CuPtCo<sub>2</sub>O<sub>4</sub> in P2/m (superlattice, 1/1 stacking) was studied in r²SCAN, where its formation energy equals -1.09 eV/atom.

Within PBEsol, Ir<sub>3</sub>NiAu in P2/c (superlattice, 2/2 stacking) is found to have a density of states within about 0.4 eV of the Fermi level of 1.295 states/eV per atom and a largest spin moment on one atom of 0.009 μB.

SrNiPdGaSi in Pma2 (superlattice, 2/2 stacking) was studied in HSE06, where its volume equals 18.1 Å³/atom.

In<sub>2</sub>BrCl in P4/mmm (superlattice, 1/1 stacking) was studied in HISS, where its calculated band gap equals 1.93 eV.

InS (indium monosulfide) in Fm-3m was studied in SG4, where its density of states within about 0.4 eV of the Fermi level equals 0.435 states/eV per atom.

KGaOS in Pmm2 was studied in LAK (remark: doubtful: it includes the strain energy of another functional's geometry), where its formation energy equals -1.47 eV/atom.

Within rev-vdW-DF2, Ti<sub>2</sub>I<sub>5</sub>Br in Amm2 is found to have a volume of 33.8 Å³/atom.

Cu<sub>3</sub>Sn in I4/mmm was studied in HSE06, where its volume equals 14.5 Å³/atom. When Cu3Sn (Cmcm) is measured, the volume is 14.28 Å³/atom (293 K, diffraction).

Within MACE-MPA-0 (machine-learned potential), TaVSi<sub>4</sub> in P4/nmm (superlattice, 2/2 stacking) is found to have a shear modulus (Hill average) of 112.5 GPa, a Young's modulus (Hill average) of 284.4 GPa and a Poisson's ratio (Hill average) of 0.264.

Within PBEsol, V6GaNi in Pm-3 (1 + 1 superlattice) is found to have a formation energy of -0.18 eV/atom.

LiNbFeSn in F-43m was studied in HLE16 (remark: doubtful), where its hole mass (harmonic mean over directions) equals 1.132 m_e.

Hf<sub>4</sub>AgHgN<sub>2</sub> in P-6m2 (superlattice, 1/1 stacking) was studied in r2SCAN+SOC, where its calculated band gap equals 0.00 eV.